W2As3 (C2/m): theory against experiment

Band gap. Experiment gives 0 eV (metallic, no gap). Calculations give 0.00 eV with DFT-PBEsol, 0.00 eV with r²SCAN+rVV10, 0.00 eV with DFT-r2SCAN, 0.00 eV with EV93, 0.00 eV with rSCAN and 0.00 eV with DFT-PBE.